First-principles data

Sc3TaO7 in Cm; r2SCAN meta-GGA; cell volume per atom 13.1 Å3/atom
MgInSbTe in #160; r2SCAN+rVV10; cell volume per atom 34.3 Å3/atom
Sc₃S₄ in #12; r2SCAN meta-GGA; cell volume per atom 20.1 Å3/atom
SrWMoO₇ in #14; r2SCAN meta-GGA; cell volume per atom 15.8 Å3/atom
Cs₃KHf₂O₆ in #26; r2SCAN meta-GGA; cell volume per atom 20.7 Å3/atom
NaLaAlSbO₆ in #146; r2SCAN meta-GGA; cell volume per atom 11.3 Å3/atom
RbBaYWO₆ in #131; r2SCAN meta-GGA; cell volume per atom 14.7 Å3/atom
ScHfTe₃ in #156; r2SCAN meta-GGA; cell volume per atom 30.3 Å3/atom
NaScB₄ in #191; r2SCAN meta-GGA; cell volume per atom 10.8 Å3/atom
Li2LuYFe2H12 in I-42d; DFT (PBEsol); cell volume per atom 7.6 Å3/atom
antifluorite lithium telluride in #225; HSE06 hybrid DFT; cell volume per atom 22.7 Å3/atom [experimental value: volume 22.93 Å³/atom (diffraction)]
Fe3Cr3W8N16 in P-3m1; r2SCAN meta-GGA; cell volume per atom 10.0 Å3/atom
Na4Mg2CrSiO8 in P1; r2SCAN+U; cell volume per atom 13.0 Å3/atom
Li4CaSn2Ge2Te7 in C2/m; r2SCANh; cell volume per atom 28.0 Å3/atom
MgAl₂GeN₄ in #36; r2SCAN meta-GGA; cell volume per atom 11.0 Å3/atom
PtSi₂ in #205; r2SCAN meta-GGA; cell volume per atom 16.9 Å3/atom